Within PET-MAD-S 1.6 (machine-learned potential), A-type lanthanum sesquioxide (uniaxial strain ∥ [11$\bar{2}$0]: -0.5%) is found to have a mean lattice thermal conductivity at 300 K of 3.073 W/(m K), a lattice thermal conductivity across the c axis at 300 K of 3.271 W/(m K), a lattice thermal conductivity along the c axis at 300 K of 2.677 W/(m K) and a mean lattice thermal conductivity at 300 K with a single isotope of each element of 3.074 W/(m K).
CuInSn$_2$ (space group P$\bar{6}$m2) was studied in PET-OMAD-S (machine-learned potential), where its volume equals 22.6 Å³ per atom.
Within PET-MAD-S 1.6 (machine-learned potential), TaMo2Pt (space group P42/mmc) (remark: without LO-TO splitting) is found to have a top optical phonon of 260 cm⁻¹.
In experiments on unstrained LaAlGe (I41md), the volume is 23.23 Å³/atom (diffraction). LaAlGe (lanthanum aluminum germanide) (space group I4$_1$md) (+1.2% (001) biaxial strain) was studied in revPBE, where its volume equals 24.6 Å³ per atom.
In experiments on Al (Fm-3m) at ambient pressure, the plasma energy is 14.8 eV and the product of resistivity and mean free path is 7.6 10⁻¹⁶ Ω m² (single crystal, by Fuchs' model, residual resistivity against thickness). Within DFT-r2SCAN, Al (aluminium) (6 GPa) is found to have a density of states within about 0.2 eV of the Fermi level of 0.335 states/eV per atom, a mean Fermi velocity of 15.41 10⁵ m/s, a Drude plasma energy (mean over directions) of 12.39 eV and a resistivity times mean free path, ρλ (mean over directions) of 5.408 10⁻¹⁶ Ω m².
Experiment gives NbB2 (P6/mmm) a Young's modulus of 630 GPa. hexagonal niobium diboride was studied in DFT-PBEsol, where its density of states within about 0.2 eV of the Fermi level equals 0.338 states/eV per atom, its mean Fermi velocity equals 8.254 10⁵ m/s, its shear modulus (Hill average) equals 222.5 GPa, its Young's modulus (Hill average) equals 536.3 GPa, its elastic constant C11 equals 627.7 GPa and its elastic constant C12 equals 118.0 GPa.
AlB2-type lutetium diboride (space group P6/mmm) was studied in DFT-r2SCAN (remark: doubtful), where its elastic constant C13 equals 76.34 GPa.
Experimentally, BN (F-43m) has a volume of 5.91 Å³/atom (diffraction). Within DFT (LDA), BN (boron nitride) (space group P$\bar{6}$m2) is found to have a volume of 8.7 Å³ per atom.
As$_2$BaPb$_2$ (space group P$\bar{3}$m1) was studied in PET-OMAD-S (machine-learned potential), where its elastic constant C44 equals 20.72 GPa and its Poisson's ratio (Hill average) equals 0.364.
Measurements on unstrained CaSe (Fm-3m) find a smallest direct gap of 4.9 eV. rock-salt CaSe (space group Fm-3m) (-1% biaxial strain in the (001) plane) was studied in PBE0, where its theoretical smallest direct gap equals 4.649 eV.
As measured, SrCl2 (Fm-3m) at ambient pressure has a C11 of 70.2 GPa, a C12 of 16.4 GPa and a Poisson's ratio of 0.292. As measured, SrCl2 (fluorite, Fm-3m) at ambient pressure has a shear modulus of 14.34 GPa (single crystal, 300 K, isotropic Hill average from single-crystal elastic constants, ultrasonic pulse) and a C44 of 9.45 GPa (single crystal, 300 K, ultrasonic). fluorite-type strontium dichloride (1.5 GPa) was studied in PET-OMAD-S (machine-learned potential), where its shear modulus (Hill average) equals 16.31 GPa, its Young's modulus (Hill average) equals 43.68 GPa, its elastic constant C11 equals 82.04 GPa, its elastic constant C12 equals 26.82 GPa, its elastic constant C44 equals 11.30 GPa and its Poisson's ratio (Hill average) equals 0.339.
Experimentally, unstrained AlSb (F-43m) has a smallest direct gap of 2.27 eV (300 K). Within HSEsol, AlSb (aluminium antimonide) (shear strain of +5.4% between the [001] and [110] directions) is found to have a theoretical smallest direct gap of 1.953 eV.
Within DFT-PBEsol, calcite (calcium carbonate) is found to have a mean electron mass of 1.75 electron masses.
Within PBE+D3(BJ), FIK$_2$ (space group P4/mmm) is found to have a volume of 34.6 Å³ per atom.
Within GW (G0W0@PBE), antifluorite dilithium telluride (3 GPa) is found to have a theoretical band gap of 3.46 eV.
Al$_2$AsP (space group P3m1) (-2.4% (11$\bar{2}$0) biaxial strain) was studied in DFT-PBE, where its mean electron mass equals 0.33 electron masses.
Within DFT (LDA), NiZn$_3$ (space group P4/mmm) is found to have a volume of 12.3 Å³ per atom.
B$_8$Mg$_3$Ti (space group P6/mmm) was studied in DFT-r2SCAN (remark: doubtful: it includes the strain energy of another functional's geometry), where its energy of formation equals -0.37 eV per atom.
Within DFT-PBE, LaZn$_5$ (space group P6/mmm) is found to have a density of states within about 0.2 eV of the Fermi level of 0.386 states/eV per atom.
TaHfN (space group P4/nmm) was studied in DFT-PBEsol, where its elastic constant C33 equals 297.4 GPa, its elastic constant C44 equals 55.61 GPa, its Drude plasma energy (mean over directions) equals 5.358 eV, its Drude plasma energy (in the basal plane) equals 6.282 eV, its Drude plasma energy (along c) equals 2.683 eV and its resistivity times mean free path, ρλ (mean over directions) equals 11.70 10⁻¹⁶ Ω m².
Within r2SCAN+D3(BJ), parascandolaite (potassium trifluoromagnesate) is found to have a theoretical smallest direct gap of 8.716 eV.
Within HSEsol, AlB$_2$N$_2$P (space group P3m1) (-2% (0001) biaxial strain) is found to have a theoretical smallest direct gap of 2.364 eV.
rutile HfO2 (space group P42/mnm) was studied in PET-OMAD-S (machine-learned potential), where its elastic constant C11 equals 192.8 GPa, its elastic constant C12 equals 255.2 GPa, its elastic constant C13 equals 147.6 GPa, its elastic constant C33 equals 462.7 GPa, its elastic constant C44 equals 99.92 GPa and its highest zone-centre vibration of the computed cell equals 772.6 cm⁻¹.
Al$_2$As$_3$B (space group P3m1) was studied in HSE06@PBE, where its theoretical smallest direct gap equals 1.152 eV.